* wurtzite cuprous chloride: GW (G0W0@PBE) computed smallest direct gap 1.672 eV [measured: CuCl (F-43m): band gap 3.4 eV (4 K)]
* O6 Si2 Sn1 [C222, orthorhombic], +2.4% [010] uniaxial strain, lateral dimensions fixed: DFT-PBEsol computed band gap 3.16 eV
* Mo4 S1 Se6 Te1 [Pm, monoclinic], +1.5% strain applied along the [010] axis: DFT (LDA) energy relative to the unstrained cell 2.424 meV/atom, uniaxial stress, positive in tension 2.562 GPa
* TaV3C4 [Cmmm]: DFT-PBE formation energy -0.50 eV per atom
* wurtzite gallium(III) nitride, +1% (0001) biaxial strain, out-of-plane dimension fixed: PBEsol+D3(BJ) energy relative to the unstrained cell 3.201 meV/atom, mean in-plane stress, positive in tension 4.492 GPa
* Ga2 Ge1 O7 Si1 [Cm, monoclinic], constrained to the In<sub>2</sub>GeSiO<sub>7</sub> lattice: DFT-r2SCAN computed smallest direct gap 2.018 eV
* InGa4As5 [R3m], +1.6% uniaxial strain along [1-100]: PET-OMat-S (machine-learned potential) energy relative to the unstrained cell 1.733 meV/atom, uniaxial stress, positive in tension 1.383 GPa
* Co1 Ni3 Si8 [Cmmm, orthorhombic], -1.5% strain applied along the [001] axis: DFT-PBE volume 13.1 Å³ per atom